DFT results

compound  symmetry  system  experiment  theory  remark  result
ordered CdS₀.₅Se₀.₅  P6̄m2  -  -  r²SCAN  -  average volume per atom 22 Å3/atom
B2 ScRu  Pm3̄m  -  formation enthalpy = -0.4612 eV/atom (powder, direct synthesis calorimetry)  PET-OMat-S (machine-learned potential)  -  formation energy from the elements -0.5 eV per atom
RhAl  P6₃/mmc  -  -  PW91  -  mean density of states in a window of roughly ±0.2 eV centred on EF 0.728 states/eV per atom
CuIr  P3̄m1  -  -  GGA-PBEsol  -  resistivity ρ at 300 K 11 micro-ohm cm
B1 RbCl  -  at 1 GPa  RbCl (Fm-3m) at ambient pressure: linear thermal expansion coefficient = 36.1 10⁻⁶/K (300 K), Grüneisen parameter = 1.44  GGA-PBEsol  doubtful  average linear thermal expansion coefficient at 300 K 27.75 ppm/K; overall Grueneisen parameter (T = 300 K) 1.473
B1 BaS  -  +1.5% biaxial strain in the (111) plane  unstrained BaS (Fm-3m): band gap = 4.0 eV  RPBE  -  theoretical band gap 2.4 eV
A15 Mo₃Al  -  -  -  r²SCAN  -  average volume per atom 15 Å3/atom
CdHgS2  P3m1  -  -  GGA-PBEsol  -  average volume per atom 25 Å3/atom